Computed values

| Formula | Symmetry | Case | Method | Remark | Result | measured |
|---|---|---|---|---|---|---|
| TaCu3 | Fm-3m | - | PET-MAD-S 1.6 (machine-learned potential) | - | bulk modulus K 184 GPa | - |
| Ti-Pt-Al compound TiPtAl2 | P4/mmm, No. 123 | - | TM | - | E_f -0.7 eV per atom | - |
| Cd2Al2Se3Te2 | P-3m1 | on the lattice of Mg2Al2Se3Te2 | r²SCAN+D3(BJ) | - | min. optical phonon freq. at Γ (imag. as negative) 31.14 cm⁻¹ | - |
| Ba2CdO3 (barium cadmium oxide) | C2/c, No. 15 | - | MACE-MPA-0 (machine-learned potential) | - | cell volume per atom 20 Å^3/atom | - |
| Al2InP3 | P6322 | -2.4% biaxial strain in the (10-10) plane | PBEsol | - | min. optical phonon freq. at Γ (imag. as negative) 40.13 cm⁻¹ | - |
| Ge1 O2 Sn1 Sr6 | Fm-3m, No. 225 | - | LDA | - | θ_D^el 328.7 K | - |
| Zr-Au compound ZrAu | P4/mmm, No. 123 | - | PBEsol | - | phonon-induced electrical resistivity parallel to the basal plane at 300 K 19.84 μΩ·cm; phonon-limited resistivity along the c axis at 300 K 22.09 μΩ·cm; electron-phonon mass enhancement parameter λ 0.865; electron mean free path at 300 K 3.395 nm | - |
| In1 S1 Se1 | P21/c, No. 14 | - | revTPSS | - | hole conductivity effective mass (directional harmonic mean) 0.935 m0 | - |
| Ca2CuO4 (calcium copper oxide) | I4/mmm, No. 139 | - | HSE06 | - | min. optical phonon freq. at Γ (imag. as negative) 137.8 cm⁻¹ | - |
| ZrNi2P2 | I4/mmm | +0.5% biaxial strain in the (100) plane | r²SCAN+rVV10 | - | density of states within about 0.2 eV of the Fermi energy 0.344 states/eV per atom; energy relative to the unstrained structure 0.763 meV per atom; mean biaxial stress (tension positive) 1.735 GPa | - |
| Cu4 K1 Nb2 S8 Tl1 | Pm, No. 6 | +2% biaxial strain in the (100) plane | PBEsol | - | cell volume per atom 23 Å^3/atom | - |
| CaCu4As2 | R-3m | - | r2SCAN | - | cell parameter a 4.119 Å; unit cell dimension c 22.66 Å; ρ 6.645 g/cm3; average distance from each atom to its closest neighbor 2.517 Å; distance from copper to the closest atom in its first coordination shell 2.434 Å; maximum first-shell Cu–neighbour separation r_max 3.036 Å | - |
| Ge1 In2 O7 Si1 | P21, No. 4 | - | PBEsol | - | E_f -2.0 eV per atom | - |
| Ge1 Te3 Y1 | P-31m, No. 162 | - | rVV10 | - | hole conductivity effective mass (directional harmonic mean) 0.437 m0 | - |
| F2 Ni2 O1 Se2 Sr2 | I4/mmm, No. 139 | at 12 GPa | r2SCAN | - | density of states within about 0.2 eV of the Fermi energy 0.490 states/eV per atom | - |
| B4 In1 N5 | Imm2, No. 44 | at 3 GPa | GFN1-xTB (tight binding) | doubtful: it relaxed to a cell whose proportions differ from the given one's by over 8% | cell volume per atom 8 Å^3/atom | - |
| Nb4N5 (niobium nitride) | I4/m, No. 87 | - | HSEsol | - | computed energy gap 0.0 eV | - |
| Ti-W-Ru compound Ti4WRu3 | I4/mmm, No. 139 | - | LDA+SOC | doubtful: it includes the strain energy of another functional's geometry | E_f -0.5 eV per atom | - |
| Cu6 S1 Se7 Sn1 W1 | R3m, No. 160 | - | r2SCAN | - | effective mass of electrons 0.12 m0 | - |
| Lu-Sc-Ti-Co compound LuScTi4Co6 | I4/mmm, No. 139 | - | PBEsol+DMFT | - | max. long-lived d moment (PM state) 0.413 Bohr magnetons; largest instantaneous d-electron local moment 1.616 Bohr magnetons; ratio of the quasiparticle effective mass to the band mass 1.608 | - |
| Al5As2Sb3 | I-4m2 | -1% biaxial strain in the (001) plane | r2SCAN | - | computed min. direct gap 1.138 eV | - |
| KAgTe (potassium silver telluride) | P-6m2, No. 187 | - | PET-MAD-S 1.6 (machine-learned potential) | - | cell volume per atom 33 Å^3/atom | - |
| Cd2 Se1 Te2 Zn1 | C222, No. 21 | - | PBEsol | - | density of states within about 0.2 eV of the Fermi energy 0.017 states/eV per atom | - |
| MnGaGe (manganese gallium germanide) | P4/nmm, No. 129 | - | r²SCAN+rVV10 | - | cell volume per atom 15 Å^3/atom | - |
| TaPt2 | Immm | - | PET-OMAD-S (machine-learned potential) | - | cell volume per atom 16 Å^3/atom | TaPt2 (Cmcm): volume = 15.90 Å³/atom (diffraction) |
| C1 O6 Sr2 W1 | P-1, No. 2 | - | r2SCAN | - | min. optical phonon freq. at Γ (imag. as negative) -617.6 cm⁻¹ | - |
| KAuGe2 (potassium gold germanide) | P4/mmm, No. 123 | - | PBEsol | doubtful: the gap is so narrow that the bands may be inverted | hole conductivity effective mass (directional harmonic mean) 0.429 m0 | - |
| La4Au2O (lanthanum gold oxide) | I4/mmm, No. 139 | - | HSE06 | without LO-TO splitting | maximum zone-center phonon frequency (no LO-TO splitting) 322 cm⁻¹ | - |
| Nb-Mo-Co compound Nb2MoCo | P4/mmm, No. 123 | - | HSE06 | without LO-TO splitting | maximum zone-center phonon frequency (no LO-TO splitting) 262 cm⁻¹ | - |
| NaScH4 (sodium scandium hydride) | Cmcm, No. 63 | - | GAM | - | effective mass of electrons 1.93 m0 | - |
| Hg2 Mg2 S3 Se1 | Pmm2, No. 25 | - | AM05 | - | cell volume per atom 25 Å^3/atom | - |
| In3P2Bi | I-4m2 | on the lattice of In3P2Sb | PBE0 | - | computed energy gap 0.6 eV | - |